{"formula": "Ge₂PbC₃", "case": "free-standing 2D crystal, +2.4% biaxial strain in its plane", "xc": "DFT (PBEsol)", "density of states within about 0.2 eV of the Fermi level [states/eV per atom]": 0.157, "energy relative to the unstrained cell [meV/atom]": 15.56, "mean in-plane stress, positive in tension [N/m]": 7.953}
{"formula": "Rb₂Co₃O₄", "sg": "C2/c, monoclinic", "xc": "DFT (r2SCAN)", "largest spin moment on one atom [μB]": 2.540}
{"formula": "TaSiC2", "sg": "P3m1", "xc": "DFT (PBE)", "density of states within about 0.2 eV of the Fermi level [states/eV per atom]": 0.203}
{"formula": "Mg₂AsCl", "sg": "R3m, rhombohedral", "xc": "PBE+D3(BJ)", "remark": "without LO-TO splitting", "highest zone-center phonon frequency [cm⁻¹]": 331}
{"formula": "Sr2HfMnO6", "sg": "Fm-3m", "xc": "DFT (r2SCAN)", "net magnetic moment [μB per atom]": 0.00}
{"formula": "K₅LiSe₃", "sg": "P6̄2m, hexagonal", "xc": "MS2", "remark": "doubtful", "hole mass (harmonic mean over directions) [m_e]": 2.446}
{"formula": "GeSi₁₁", "sg": "Pmm2, orthorhombic", "case": "+1% uniaxial strain along [010]", "xc": "DFT (PBEsol)", "longest distance from Ge to its first shell of neighbours [Å]": 2.412, "mean transverse strain [%]": -0.228}
{"formula": "Cd₄NSbBr₂", "sg": "I4̄m2, tetragonal", "xc": "PBE+D3", "remark": "doubtful", "density of states within about 0.2 eV of the Fermi level [states/eV per atom]": 0.243}
{"formula": "TaWTe₈", "sg": "P422, tetragonal", "case": "-1.5% uniaxial strain along [001]", "xc": "SevenNet-0 (machine-learned potential)", "remark": "doubtful: it relaxed to a cell whose proportions differ from the given one's by over 8%", "energy relative to the unstrained cell [meV/atom]": 0.390, "uniaxial stress, positive in tension [GPa]": -0.254}
{"formula": "Ge₃Sn₂C₃", "sg": "P3m1, trigonal", "xc": "rev-vdW-DF2", "lattice constant a [Å]": 2.997, "lattice constant c [Å]": 16.75, "density [g/cm³]": 6.262, "mean distance to the nearest neighbour [Å]": 2.058, "shortest distance from Sn to its first shell of neighbours [Å]": 2.218, "longest distance from Sn to its first shell of neighbours [Å]": 2.997}
{"formula": "ScGaO3", "sg": "P63/mmc", "xc": "optB88-vdW", "calculated smallest direct gap [eV]": 2.965}
{"formula": "NbP", "sg": "P6₃/mmc, hexagonal", "case": "started as NiAs type", "xc": "DFT (PBEsol)", "volume [Å³ per atom]": 15.5}
{"formula": "TiN", "xc": "DFT (PBE)", "mean Fermi velocity [10⁵ m/s]": 6.998}
{"formula": "Bi₂Te₃", "case": "free-standing 2D crystal", "xc": "PBE+D4", "mean in-plane Young's modulus of the sheet [N/m]": 52.08}
{"formula": "Hf4CN2", "sg": "I4/mmm", "xc": "DFT (PBE)", "density of states within about 0.2 eV of the Fermi level [states/eV per atom]": 0.469}
{"formula": "Zr₃Ag", "sg": "Pm3̄m, cubic", "case": "-1.5% biaxial strain in the (001) plane", "xc": "DFT (PBE)", "density of states within about 0.2 eV of the Fermi level [states/eV per atom]": 1.287, "mean Fermi velocity [10⁵ m/s]": 2.906}
{"formula": "ordered Al₀.₇₅Ga₀.₂₅N", "sg": "Pm3̄m, cubic", "case": "at 4 GPa", "observed": "Al0.75Ga0.25N (alloy, wurtzite, P63mc): band gap 5.25 eV (film, 300 K, deep-UV photoluminescence)", "xc": "GW (G₀W₀@PBE)", "calculated smallest direct gap [eV]": 3.634}
{"formula": "Al2SeS", "sg": "Pmn21", "xc": "DFT (LDA)", "remark": "doubtful: it includes the strain energy of another functional's geometry", "formation energy [eV per atom]": -0.75}
{"formula": "Mg₄AsI₅", "sg": "P6̄2m, hexagonal", "xc": "DFT (PBEsol)", "density [g/cm³]": 3.827, "mean distance to the nearest neighbour [Å]": 2.709, "lattice constant a [Å]": 8.285, "lattice constant c [Å]": 5.888, "mean distance from the I site to its 3 nearest neighbours [Å]": 2.900}
{"formula": "Ni₄SiHf₃", "sg": "Pm, monoclinic", "xc": "PET-OMat-S (machine-learned potential)", "bulk modulus [GPa]": 154}
{"formula": "4H-BaMnO3", "sg": "P63/mmc", "case": "+3% biaxial strain in the (11-20) plane", "observed": "BaMnO3 (P63cm): ordered moment 1.31 μB (for Mn, at 1.7 K, by neutron diffraction, on a powder)", "xc": "PBE+U", "remark": "not the ground state", "largest spin moment on one atom [μB]": 3.079}
{"formula": "ordered Mg₀.₅Zn₀.₅O", "sg": "P4̄m2, tetragonal", "case": "-1.2% biaxial strain in the (100) plane", "xc": "PET-MAD-S 1.6+D3(BJ) (machine-learned potential)", "volume [Å³ per atom]": 11.5}
{"formula": "InAs", "xc": "optB88-vdW", "energy relative to the wurtzite structure [meV/atom]": -11.40}
{"formula": "Ti3Co3GeSi2", "sg": "P-62m", "xc": "revTPSS", "density of states within about 0.2 eV of the Fermi level [states/eV per atom]": 0.755}